Simulation summary

When Sr2GaSbO6 (R-3, no. 148) is calculated with HSE06, the magnetic moment is 0.0 μB per atom. When LuScN2(10-14) surface (R-3m, no. 166) is calculated with r2SCAN, the surface energy is 1.3 J/m². We ran r2SCAN on ScVO (P4/nmm) and found that its volume is 12 Å³ per atom. We ran r2SCAN on Ba5As2O2 (P4/mmm) and found that its electronic permittivity by r2SCAN is 7.10. When Y5Pd2In4 (Pbam) is calculated with r2SCAN, the density is 6.91 g/cm³, the energy above competing phases is -2 meV/atom, the cohesive energy is 4.29 eV/atom and the states at Fermi level is 0.58 per eV per atom. We ran HSE06 on ZnHf2O5 (Cmcm, no. 63) and found that its formation energy is -3.0 eV per atom. When PaCu2In (Fm-3m, no. 225) is calculated with r2SCAN, the volume is 18 Å³ per atom. We ran DD-r2SCANH with spin-orbit coupling on MgZn7O8 (P3m1, no. 156) and found that its calculated band gap is 3.8 eV. We ran G0W0 with spin-orbit coupling on SrReN3 (Pbcm, no. 57) and found that its calculated band gap is 2.5 eV. We ran r2SCAN on CsCa(CO3)F (P-62m, no. 189) and found that its shear modulus is 28 GPa and its Young's modulus is 72 GPa. We ran AMSET without the carriers' screening of phonons (r2SCAN's bands fitted to HSE06's, with spin-orbit coupling) on hexagonal GaTe (P63/mmc) and found that its mobility of electrons at 300 K by AMSET is 341 cm²/(V s), its peak power factor with electrons at 300 K by AMSET is 18.6 μW/(cm K²), its Seebeck coefficient with 10¹⁹ electrons per cm³ at 300 K by AMSET is -241 μV/K, its peak figure of merit with electrons at 300 K for an assumed lattice is 0.42, its mobility of electrons at 300 K by AMSET along the second-best axis is 350 cm²/(V s) and its rate at which polar phonons scatter electrons in the pure crystal at 300 K is 17.5 per ps. Experimentally, GaTe (C2/m) has an electron mobility of 14 cm²/(V s) (298 K). When CaPbTe2 (P4/mmm) is calculated with r2SCAN, the magnetic moment is 0.0 μB per atom. When AgInTe2 (I-42d) is calculated with derived from AMSET without the carriers' screening of phonons (r2SCAN's bands fitted to HSE06's, with spin-orbit coupling), and from the phonons' Boltzmann equation (r2SCAN+rVV10), the peak figure of merit with holes at 300 K for the calculated lattice is 0.162. We ran r2SCAN+rVV10 on BaCuCl3 (Cmcm, no. 63) and found that its volume is 25 Å³ per atom. We ran r2SCAN, harmonic on Sr2La2O5 (Cmce, no. 64) and found that its top of the phonon spectrum by r2SCAN is 553 cm⁻¹, its lowest phonon among the waves that double the cell (negative if imaginary) by r2SCAN is 44 cm⁻¹, its ratio of the lowest phonon gap's upper edge to its lower (1 if there is no gap) by r2SCAN is 1 and its harmonic heat capacity per volume at 298 K by r2SCAN is 2.289 MJ/(m³·K). When Bi2Ta3S6 (P63/mcm, no. 193) is calculated with r2SCAN, the shear modulus is 29 GPa and the Young's modulus is 76 GPa. When β-lithium gallium oxide is calculated with r2SCAN+rVV10, the lattice thermal conductivity along a at 300 K by the Boltzmann equation in r2SCAN is 23.14 W/(m K), the lattice thermal conductivity along b at 300 K by the Boltzmann equation in r2SCAN is 21.06 W/(m K), the lattice thermal conductivity along c at 300 K by the Boltzmann equation in r2SCAN is 25.17 W/(m K), the free path beyond which half of the heat is carried at 300 K by the Boltzmann equation in r2SCAN is 125.3 nm, the mean lattice thermal conductivity with one isotope of each element at 300 K by the Boltzmann equation in r2SCAN is 23.62 W/(m K) and the share of the heat-carrying phonons' scattering that is by four-phonon collisions at 300 K by the Boltzmann equation in r2SCAN is 3.8 %. Experiment gives it a thermal conductivity of 17 W/(m K) (single crystal, 295 K, 3-omega). When K2TiHF7 (P21/m) is calculated with r2SCAN+U+rVV10, the density is 2.83 g/cm³ and the energy above competing phases is 1 meV/atom. We ran r2SCAN+rVV10 on PbCu2CdTe3S(10-1) surface (Cm, no. 8) and found that its surface energy is 0.4 J/m². When La4PtIn12 (Im-3m, no. 229) is calculated with r2SCAN, the volume is 26 Å³ per atom. We ran r2SCAN+U on MgNiP4O12 (C2/c, no. 15) and found that its calculated band gap is 4.9 eV. We ran r2SCAN on BaAgIn6(101) surface (P4/mmm, no. 123) and found that its work function is 3.4 eV. When rutile MgF2 (P42/mnm) is calculated with r2SCAN, the lattice thermal conductivity along a at 300 K by the Boltzmann equation in r2SCAN is 18.68 W/(m K), the lattice thermal conductivity along b at 300 K by the Boltzmann equation in r2SCAN is 18.68 W/(m K), the lattice thermal conductivity along c at 300 K by the Boltzmann equation in r2SCAN is 29.82 W/(m K), the free path beyond which half of the heat is carried at 300 K by the Boltzmann equation in r2SCAN is 15.6 nm, the mean lattice thermal conductivity with one isotope of each element at 300 K by the Boltzmann equation in r2SCAN is 22.73 W/(m K) and the share of the heat-carrying phonons' scattering that is by four-phonon collisions at 300 K by the Boltzmann equation in r2SCAN is 8.1 %. In experiments on MgF2 (P42/mnm), the thermal conductivity is 21 W/(m K) (single crystal, in the basal plane) and the thermal conductivity is 30 W/(m K) (single crystal, along c). When CsN (Immm, no. 71) is calculated with HSE06, the calculated least direct gap is 1.05 eV.